Calculated properties

When ordered Cd₀.₂Zn₀.₈O (#160) is calculated with revPBE0+SOC, the calculated minimum direct band gap is 2.452 eV. We ran HSEsol on rock-salt ScN (Fm-3m) (+3% uniaxial strain along [111]) and found that its calculated minimum direct band gap is 1.787 eV, its strain energy is 13.65 meV/atom and its tension-positive uniaxial stress is 13.35 GPa. When unstrained ScN (rock-salt, Fm-3m) is measured, the smallest direct gap is 2.1 eV. When GaSbSe₄ (#112) (constrained to the GaPSe₄ lattice) is calculated with TPSSh, the calculated minimum direct band gap is 1.936 eV. When ScBiS₃ (#161) (-1.6% uniaxial strain parallel to [11̄00]) is calculated with rVV10, the calculated minimum direct band gap is 1.573 eV. We ran HSE06 on gallium orthophosphate (#82) and found that its calculated minimum direct band gap is 7.040 eV. Experimentally, GaPO4 (P3121) has a band gap of 7.1 eV. When RbY₂AgS₄ (#187) is calculated with PBEsol, the calculated minimum direct band gap is 2.241 eV. We ran B1WC on Ga4NAs2Sb (I-42m) and found that its calculated minimum direct band gap is 1.210 eV. When MgGa₂PbN₄ (#121) is calculated with WC, the calculated minimum direct band gap is 0.544 eV. When Ba2GaNbO6 (Fm-3m) is calculated with r2SCAN+D3(BJ), the calculated minimum direct band gap is 3.808 eV. We ran HSE06 on tin(II) selenide (#156) (biaxial ε∥ = -1.2%, (0001) plane) (remark: doubtful) and found that its calculated minimum direct band gap is 1.757 eV. In experiments on unstrained SnSe (orthorhombic layered, Pnma), the smallest direct gap is 1.06 eV (single crystal, 300 K, spectroscopic ellipsometry). When ordered ZnSn₀.₅Ge₀.₅P₂ (#82) (+1.2% [100]/[001] shear strain) is calculated with LDA, the calculated minimum direct band gap is 1.206 eV. When CaO (P63/mmc) (+0.75% biaxial strain in the (0001) plane) is calculated with PBEsol, the calculated minimum direct band gap is 3.356 eV. As measured, unstrained CaO (NaCl structure, Fm-3m) has a smallest direct gap of 6.88 eV (2 K, at X). We ran r²SCAN on ordered Cd₀.₈Mg₀.₂Se (#166) and found that its calculated minimum direct band gap is 0.625 eV. We ran LDA on B1 aluminium nitride (+3.6% [110]/[001] shear strain) and found that its calculated minimum direct band gap is 5.696 eV. Measurements on AlN (F-43m) find a smallest direct gap of 5.93 eV (film, spectroscopic ellipsometry). We ran r2SCANh on Mg₂ZnO₃ (#47) and found that its calculated minimum direct band gap is 4.329 eV. When 6H-carborundum (biaxial ε∥ = +1.6%, (0001) plane) is calculated with evGW0@PBEsol, the calculated minimum direct band gap is 4.137 eV. Experiment gives unstrained SiC (3C, F-43m) a smallest direct gap of 6.0 eV (298 K).